Calculated properties

PET-OMat-S+D3(BJ) (machine-learned potential) run on Ca2PbBr6 (space group P-31m) (remark: without LO-TO splitting) finished: top zone-centre optical mode = 205 cm-1
DFT (LDA) run on mercury indium aluminum chloride Hg₂InAlCl₄ (space group Cm) finished: reciprocal of the direction-averaged inverse hole effective mass = 0.171 m_e
DFT-r2SCAN run on ZrIrPb intermetallic (space group P6̄2m) finished: calculated band gap Eg = 0.00 eV
DFT-r2SCAN run on Ta₂VRu₃ intermetallic (space group P6₃/mmc) finished: ρ = 13.04 g cm⁻³, average distance from each atom to its closest neighbor = 2.582 Å, unit-cell parameter a = 5.213 Å, c-axis lattice parameter = 7.748 Å, mean distance d_avg of the 12 nearest atoms from the Ru site = 2.749 Å
SevenNet-0 (machine-learned potential) run on La3LuSc2O9 (space group P3m1), -2% biaxial strain in the (0001) plane finished: volume = 13.9 A^3/atom
WC run on lead telluride PbTe (space group P6₃/mmc), -1% uniaxial strain along [0001] finished: volume = 33.7 A^3/atom; vs observed: unstrained PbTe (Fm-3m): volume = 33.90 Å³/atom (diffraction)
DFT-PBEsol run on strontium calcium manganese arsenide SrCaMn₈As₄ (space group P2/m) (remark: doubtful) finished: electronic density of states near the Fermi level (within about 0.4 eV) = 0.716 states/eV per atom, spin polarization P close to the Fermi level = 10.06 %, maximum local spin moment = 2.167 Bohr magnetons
vdW-DF3-opt2 run on Pb6IrO (space group P-31m) finished: volume = 26.1 A^3/atom
DFT-PBEsol run on Ta12RhAuSb2 (space group Pmm2) finished: electronic density of states near the Fermi level (within about 0.4 eV) = 0.824 states/eV per atom
DFT-PBEsol run on Au (space group Cmcm) finished: volume = 17.1 A^3/atom; vs observed: Au (Fm-3m): volume = 16.96 Å³/atom (diffraction)
MS-B86bl run on Ta₂BaSe₂S₄ (space group Cm), at 1 GPa finished: calculated Eg^dir = 1.204 eV
PET-OMAD-S (machine-learned potential) run on TiAu6In (space group C2/m) finished: bulk modulus K = 142 GPa
PET-OMAD-S (machine-learned potential) run on barium zirconium fluoride BaZrF₆ (space group Fm3̄m), -0.75% biaxial strain in the (110) plane finished: strain energy = 0.551 meV atom⁻¹, ⟨σ∥⟩ (tension positive) = -0.492 GPa
TASK run on barium titanium tin oxide Ba₂TiSnO₆ (space group P4/mmm), +5.4% shear strain between [001] and [110] (remark: doubtful) finished: reciprocal of the direction-averaged inverse hole effective mass = 1.209 m_e
MACE-MPA-0 (machine-learned potential) run on magnesium vanadium oxide MgVO₃ (space group Cmcm) finished: lowest zone-center optical phonon frequency (negative if imaginary) = 98.80 cm-1
r2SCAN+D3(BJ) run on ZnAs₂F₁₂ (space group P1̄), at 3 GPa finished: volume = 10.9 A^3/atom
DFT-PBEsol run on Sb₃Ga₂N₅ (space group I4̄m2) (remark: without LO-TO splitting) finished: top zone-centre optical mode = 640 cm-1
GLLB-SC run on BiCa₈AsTe₄Br₂ (space group C222) finished: calculated Eg^dir = 2.132 eV
DFT-HSE06 run on gold tin antimonide AuSnSb (space group P4₂22) finished: electronic density of states near the Fermi level (within about 0.4 eV) = 0.332 states/eV per atom
DFT-r2SCAN run on ordered GeS₁.₅Se₀.₅, two-dimensional structure, on the lattice of Sn2S3Se finished: reciprocal of the direction-averaged inverse hole effective mass = 0.346 m_e
optB86b-vdW run on calcium carbide Ca₂C (space group Fm3̄m) finished: volume = 20.1 A^3/atom
DFT-r2SCAN run on lead aluminum niobium oxide Pb₂AlNbO₆ (space group Fm3̄m), +2.4% uniaxial strain along [110] finished: calculated Eg^dir = 2.844 eV
DFT-r2SCAN run on Cu2ZnTiSe4 (space group I-42m) finished: formation enthalpy = -0.72 eV atom⁻¹
DFT-PBEsol run on Ta₂RhPt intermetallic (space group Cmmm) finished: volume = 15.7 A^3/atom